Computed values

Q: What does GGA-PBEsol give for hexagonal BaPtSb in P-6m2?
A: The density of states N(E) averaged over approximately EF ± 0.2 eV is 0.697 states/eV per atom, the ⟨vF⟩ is 4.308 10⁵ m/s, the isotropically averaged Drude plasma energy is 4.210 eV, the intraband plasma energy for polarisation parallel to the basal plane is 5.001 eV, the intraband plasma energy for polarisation parallel to the c axis is 1.776 eV and the product of resistivity and electron mean free path, averaged over directions is 17.09 10⁻¹⁶ Ω m².

Q: What does HSE12+SOC give for tetragonal Y2NBi in P4/nmm (biaxial ε∥ = -1%, (110) plane)?
A: The density of states N(E) averaged over approximately EF ± 0.2 eV is 0.025 states/eV per atom, the E_strained − E_unstrained is 2.882 meV/atom and the mean biaxial stress (tension positive) is -2.038 GPa.

Task: estimate the r²SCAN result for trigonal SrBeSbH in P3m1.
Answer: calculated band-gap energy 1.74 eV

Q: What does r²SCAN give for trigonal MgHgZn2Te4 in P3m1?
A: The ρ_calc is 5.702 g/cm^3, the average nearest-neighbour interatomic distance is 2.711 Å, the unit-cell edge length a is 4.449 Å, the unit cell dimension c is 14.72 Å and the ⟨dNN⟩ (Te site, 4-fold coordination) is 2.738 Å.

Task: estimate the HSE12 result for hexagonal Ti2Sn in P6_3/mmc (+3% equibiaxial strain in (0001), other strain components zero) (remark: without LO-TO splitting).
Answer: highest phonon wavenumber at q = 0 (without LO–TO splitting) 296 1/cm

Q: What does optPBE-vdW give for full-Heusler LuPd2Sn?
A: The density of states N(E) averaged over approximately EF ± 0.2 eV is 0.460 states/eV per atom, the ⟨vF⟩ is 5.793 10⁵ m/s, the isotropically averaged Drude plasma energy is 4.851 eV and the product of resistivity and electron mean free path, averaged over directions is 13.66 10⁻¹⁶ Ω m².

Q: What does GGA-PBEsol give for rock-salt NaCl in Fm-3m (+2.4% biaxial strain in the (110) plane, other dimensions held) (remark: without LO-TO splitting)?
A: The highest phonon wavenumber at q = 0 (without LO–TO splitting) is 153 1/cm.
Experimentally, NaCl (Fm-3m) has a highest zone-centre phonon of 164 cm⁻¹ (film, far-infrared transmission).

Task: estimate the rSCAN result for tetragonal Hf2LiIn in P4/mmm.
Answer: density of states N(E) averaged over approximately EF ± 0.2 eV 0.434 states/eV per atom and ⟨vF⟩ 3.552 10⁵ m/s

Task: estimate the LDA+SOC result for Ca2AuAg in Fm-3m.
Answer: density of states N(E) averaged over approximately EF ± 0.2 eV 0.624 states/eV per atom and ⟨vF⟩ 6.005 10⁵ m/s

Q: What does LDA (VWN) give for tetragonal manganese diantimonide in I4/mcm?
A: The magnetic moment is 1.00 μB per atom.

Q: What does rev-vdW-DF2 give for cubic palladium monosilicide in Pm-3m?
A: The volume is 14.4 Å³/atom.
As measured, PdSi (Pnma) has a volume of 14.51 Å³/atom (diffraction).

Q: What does HSE give for cubic Cs2NaCdF6 in Fm-3m (at 4 GPa) (remark: doubtful: the average over energy may be far from the value at the Fermi level itself, and can even change the other way)?
A: The density of states N(E) averaged over approximately EF ± 0.2 eV is 0.794 states/eV per atom.

Task: estimate the GGA-PBEsol result for tetragonal Cu2MnSbS4 in I-42m.
Answer: ΔEf -0.30 eV atom⁻¹

Task: estimate the HSE result for hexagonal Sc3AlO in P6_3/mmc.
Answer: ΔEf -1.48 eV atom⁻¹

Task: estimate the r²SCAN result for trigonal PbSi4C5 in P3m1.
Answer: ΔEf 0.17 eV atom⁻¹

Q: What does vdW-DF2 give for FeSi-type cobalt monosilicide (under uniaxial strain of +3% in the [111] direction, other dimensions fixed)?
A: The wavenumber of the lowest-lying optical phonon at the Brillouin zone centre (negative if imaginary) is 122.8 1/cm.

Task: estimate the r²SCAN result for monoclinic Ti6Al2InN3 in C2/m.
Answer: ρ_calc 5.086 g/cm^3, average nearest-neighbour interatomic distance 2.278 Å, unit-cell edge length a 5.195 Å, b 8.999 Å, unit cell dimension c 7.168 Å and ∠(a, c) of the conventional cell 104.0 degrees

Task: estimate the MACE-MPA-0 (machine-learned potential) result for rhombohedral BeZnS2 in R3m (biaxial ε∥ = -0.8%, (0001) plane).
Answer: E_strained − E_unstrained 1.142 meV/atom and mean biaxial stress (tension positive) -1.337 GPa

Q: What does PET-OMat-S (machine-learned potential) give for Ti2PtAl3 in R-3m (remark: without LO-TO splitting)?
A: The highest phonon wavenumber at q = 0 (without LO–TO splitting) is 522 1/cm.

Q: What does HISS give for orthorhombic Ca2PbSb2 in Immm?
A: The density of states N(E) averaged over approximately EF ± 0.2 eV is 0.257 states/eV per atom, the Hill-averaged shear modulus GH is 23.96 GPa, the Young's modulus (Voigt–Reuss–Hill average) is 60.75 GPa, the Poisson's ratio from the Hill-averaged bulk and shear moduli is 0.268, the longitudinal acoustic velocity (polycrystalline average) is 3.606 km s⁻¹ and the S-wave velocity of the polycrystalline material is 2.031 km s⁻¹.

Task: estimate the r²SCAN result for Na2CaSnSTe3 in Cm.
Answer: elastic Debye temperature θD 122.4 K

Q: What does r²SCAN give for trigonal Ge4Si3C in P3m1?
A: The unit-cell edge length a is 3.756 Å, the unit cell dimension c is 12.47 Å, the ρ_calc is 4.215 g/cm^3 and the average nearest-neighbour interatomic distance is 2.247 Å.

Q: What does HSE give for tetragonal Y4HfRu in P4/mmm (in the Sc4HfRu lattice)?
A: The density of states N(E) averaged over approximately EF ± 0.2 eV is 0.809 states/eV per atom.

Task: estimate the HSE result for Au2CuZn4 in R-3m.
Answer: density of states N(E) averaged over approximately EF ± 0.2 eV 0.245 states/eV per atom

Q: What does r²SCAN give for B19 WIr (biaxial ε∥ = -2.25%, (010) plane) (remark: without LO-TO splitting)?
A: The highest phonon wavenumber at q = 0 (without LO–TO splitting) is 208 1/cm.

Q: What does HSE give for triclinic BeAl2Te3Se in P1 (-1.5% axial strain in the [100] direction)?
A: The calculated band-gap energy is 2.43 eV.

Q: What does PBEsol+SOC give for orthorhombic NbRhPtZn in F222?
A: The density of states N(E) averaged over approximately EF ± 0.4 eV is 0.495 states/eV per atom.

Task: estimate the GGA-PBEsol result for trigonal SrCd2F6 in P-31m.
Answer: static εr 7.7

Q: What does r²SCAN give for rhombohedral Ca2LaTaO6 in R-3?
A: The wavenumber of the lowest-lying optical phonon at the Brillouin zone centre (negative if imaginary) is 117.8 1/cm, the relative permittivity εr (electronic contribution, averaged over directions) is 4.059, the isotropically averaged refractive index n(λ → ∞) is 2.015 and the birefringence (ne − no) is -0.008.

Task: estimate the rVV10 result for 1T-stannic selenide in P-3m1 (remark: doubtful: it relaxed to a cell whose proportions differ from the given one's by over 8%).
Answer: volume 27.2 Å³/atom
When SnSe2 (P-3m1) is measured, the volume is 25.73 Å³/atom (diffraction).

Task: estimate the LDA result for cubic CuSbSn in F-43m.
Answer: Hill-averaged shear modulus GH 15.55 GPa, Young's modulus (Voigt–Reuss–Hill average) 43.87 GPa, elastic stiffness constant C11 140.9 GPa, elastic stiffness constant C12 52.08 GPa, elastic stiffness constant C44 6.29 GPa and Poisson's ratio from the Hill-averaged bulk and shear moduli 0.410

Q: What does GGA-PBEsol give for tetragonal Rb2CaMgSb2 in P-4m2?
A: The wavenumber of the lowest-lying optical phonon at the Brillouin zone centre (negative if imaginary) is 58.00 1/cm.